First-principles data

CSe2 (space group Cmce) (at 4.5 GPa) was studied in PBEsol+SOC, where its computed smallest direct gap equals 1.159 eV.
Cu2 Ga1 Sc2 (space group P4/mbm) ([110] axis strained uniaxially by +2.4%) was studied in PBEsol (remark: doubtful), where its density of states within about 0.2 eV of the Fermi level equals 0.710 states/eV per atom and its energy relative to the unstrained cell equals 2.825 meV/atom.
Within r2SCAN, antifluorite dimagnesium germanide (uniaxial [001] strain of +2%, laterally clamped) is found to have a median energy of the optical transitions of 3.176 eV, an energy relative to the unstrained cell of 3.115 meV/atom and a uniaxial stress, positive in tension of 2.403 GPa.
Within PET-OMat-S (machine-learned potential), Cd3 Ge1 Te4 (space group Pm-3m) is found to have a longitudinal speed of sound in a polycrystal of 3.399 km/s, a transverse speed of sound in a polycrystal of 1.840 km/s and an elastic Debye temperature of 200.3 K.
Cu2 Pt3 (space group R-3m) (at 20 gigapascals) was studied in r2SCAN, where its change in volume equals -7.014 %.
As2 S1 Se2 (space group R-3m) (uniaxial [11-20] strain of +2.4%, laterally clamped) was studied in LAK, where its hole mass (harmonic mean over directions) equals 0.401 m_e.
Ni6 Pb1 Ti1 (space group P4/mmm) (same cell size and shape as TiNi6Ge) was studied in HSE06, where its elastic constant C33 equals 387.0 GPa, its elastic constant C44 equals 146.4 GPa, its Poisson's ratio (Hill average) equals 0.317, its longitudinal speed of sound in a polycrystal equals 6.267 km/s, its transverse speed of sound in a polycrystal equals 3.241 km/s and its elastic Debye temperature equals 483.5 K.
In the lab, unstrained MgTe (zincblende, F-43m) shows a band gap of 3.4 eV (direct, low temperature). Within HSE06, NiAs-type magnesium telluride (space group P6_3/mmc) ([1-100] axis strained uniaxially by -1%) is found to have a computed band gap of 1.49 eV.
Au1 O2 Sr1 (space group C2/m) ([010] axis strained uniaxially by -1%) was studied in mBJ, where its hole mass (harmonic mean over directions) equals 0.847 m_e.
In the lab, NbI5 (phase not stated) at ambient pressure shows a band gap of 1.0 eV. Within HSE06+D3(BJ), niobium(V) iodide (NbI5) (space group P-1) (at 2 gigapascals) is found to have a computed band gap of 1.07 eV.
potassium pentafluoromanganate(III) (K2MnF5) (space group P4/mmm) was studied in PET-OMat-S (machine-learned potential) (remark: not the ground state), where its lowest optical phonon at the zone centre (negative if imaginary) equals 34.77 cm⁻¹.
Au8 Li3 (space group C2/m) was studied in r2SCAN, where its mean distance from the Li site to its 12 nearest neighbours equals 2.855 Å.
Experimentally, C11H17NO3 (P1) has a volume of 8.79 Å³/atom (150 K, diffraction). Within rVV10, C11H17NO3 (space group P1) is found to have a volume of 8.3 Å³ per atom.
Within PBEsol, Co1 Ir1 La1 O6 (space group P312) (at 4 gigapascals) is found to have a change in volume of -2.548 %.
Within BEEF-vdW, Nb1 Ru3 Ta1 (space group I4mm) is found to have a density of states within about 0.4 eV of the Fermi level of 0.723 states/eV per atom.
niobium digermanide (NbGe2) (space group I4/mmm) ((001)-plane biaxial strain: +1.5%) was studied in r²SCAN+D3(BJ)-ATM+SOC, where its density of states within about 0.2 eV of the Fermi level equals 0.304 states/eV per atom, its mean Fermi velocity equals 7.244 10⁵ m/s, its energy relative to the unstrained cell equals 7.375 meV/atom and its mean in-plane stress, positive in tension equals 4.797 GPa.